First-principles data

Y$_{3}$PBi$_{2}$ (P$\bar{3}$m1, no. 164); SevenNet-0 (machine-learned potential); minimum optical phonon frequency ω$_{min}$ at the Γ point (imaginary modes negative): 65.50 1/cm
Ba2Cr4As4N (Pmmm), spins ferromagnetic; r²SCAN; total magnetic moment per atom: 0.96 Bohr magnetons per atom
C5H5ClIAs (P21/m), at 3 GPa; rVV10 (remark: doubtful: the cell isn't fully relaxed); m$_{h}$* (harmonic average over directions): 1.773 m_0
PdCu$_{2}$Te$_{6}$ (P$\bar{3}$1m, no. 162); r²SCAN; ρ$_{calc}$: 7.664 g/cm³; average nearest-neighbour interatomic distance: 2.706 angstrom; length of lattice vector a: 6.978 angstrom; cell length c: 5.134 angstrom; average nearest-neighbor distance at the 6-coordinate Pd site: 2.705 angstrom
LaY$_{3}$Ag$_{2}$ (P4/mmm, no. 123), [110] axis strained uniaxially by +2.4%; r²SCAN; length of lattice vector a: 3.658 angstrom; cell length c: 12.58 angstrom; ρ$_{calc}$: 6.130 g/cm³; average nearest-neighbour interatomic distance: 3.191 angstrom; shortest Y–X distance (X in the first shell): 3.088 angstrom; largest Y–ligand distance in the first coordination shell: 3.200 angstrom
Nb$_{6}$MnMg (Pm$\bar{3}$, no. 200); PBEsol; calculated E$_{g}$: 0.00 eV
ZrNH (P4/nmm); PBEsol; V/N: 11.3 Å³/atom
C$_{4}$H$_{5}$ClN$_{2}$O$_{4}$ (P2$_{1}$/c, no. 14), under 6 GPa; HSE06+D3; largest Cl–ligand distance in the first coordination shell: 1.430 angstrom; relative volume change: -17.44 %
C$_{2}$H$_{6}$Cd (P2$_{1}$/c, no. 14), under 6 GPa; r2SCAN+D4+SOC; V/N: 7.8 Å³/atom; vs experiment: C2H6Cd (P21/c) at ambient pressure: volume 11.16 Å³/atom (150 K, diffraction)
H$_{2}$MgF$_{4}$ (C2/m, no. 12); rev-vdW-DF2; V/N: 9.2 Å³/atom
HfTi$_{2}$N$_{3}$ (P2$_{1}$/m, no. 11); MACE-MPA-0 (machine-learned potential); V/N: 10.3 Å³/atom
Tl$_{2}$PdS$_{2}$ (Cmc2$_{1}$, no. 36), cell parameters taken from K$_{2}$PdS$_{2}$; HSE06; calculated E$_{g}$: 0.62 eV
Pd2Cu13 (P-1); MEAM (force field) (remark: without LO-TO splitting); highest-frequency Γ mode without LO–TO splitting: 217 1/cm
LaNi2GeSb (P4/nmm); OFR2; density of states within about 0.2 eV of the Fermi energy: 0.501 states/eV per atom
C$_{4}$Cl$_{6}$Ge$_{2}$O$_{4}$Ru (P2$_{1}$/c, no. 14), under 4 GPa; r2SCAN+D3(BJ); V/N: 17.8 Å³/atom; vs experiment: C4Cl6Ge2O4Ru (P21/c) at ambient pressure: volume 22.58 Å³/atom (diffraction)
MnIr$_{2}$Sn$_{4}$ (R$\bar{3}$m, no. 166), cell parameters taken from MnIr$_{2}$Al$_{4}$; r²SCAN; bulk elastic modulus: 394 GPa
MgIn$_{2}$SiO$_{6}$ (R$\bar{3}$, no. 148); MACE-MPA-0 (machine-learned potential); minimum optical phonon frequency ω$_{min}$ at the Γ point (imaginary modes negative): 96.68 1/cm
Ga$_{2}$Al$_{4}$N$_{3}$P$_{3}$ (Cm, no. 8), under biaxial strain of +1% in the (100) plane; HSE06; length of lattice vector a: 18.00 angstrom; b lattice parameter: 3.522 angstrom; cell length c: 5.752 angstrom; ρ$_{calc}$: 3.482 g/cm³; average nearest-neighbour interatomic distance: 2.032 angstrom; shortest Al–X distance (X in the first shell): 1.885 angstrom
CdAl$_{4}$Sb$_{4}$Se (R3m, no. 160), uniaxially strained by +2.4% along [11$\bar{2}$0], zero transverse strain; PET-MAD-S 1.6+D3(BJ) (machine-learned potential); total energy per atom referenced to zero strain: 4.658 meV/atom; uniaxial tensile stress (negative in compression): 2.103 GPa
Fe$_{8}$Ag (I4/mmm, no. 139); EV93; total magnetic moment per atom: 2.26 Bohr magnetons per atom
Y$_{3}$Co$_{7}$Au$_{2}$ (R$\bar{3}$m, no. 166); r²SCAN; V/N: 15.9 Å³/atom
rock-salt SnP (Fm-3m); PBEsol; ρ$_{calc}$: 5.928 g/cm³; average nearest-neighbour interatomic distance: 2.757 angstrom; length of lattice vector a: 5.515 angstrom; average nearest-neighbor distance at the 6-coordinate Sn site: 2.757 angstrom; vs experiment: density 5.86 g/cm³ (NaCl type, high-pressure phase quenched to ambient, powder X-ray diffraction), a = 5.536 Å (NaCl type, high-pressure phase quenched to ambient, powder X-ray diffraction)
Zr$_{4}$HfC$_{4}$ (I4/m, no. 87); HSE06; density of states within about 0.2 eV of the Fermi energy: 0.216 states/eV per atom
Hf$_{2}$MoSe$_{3}$Te$_{3}$ (P3m1, no. 156); rev-vdW-DF2; V/N: 25.4 Å³/atom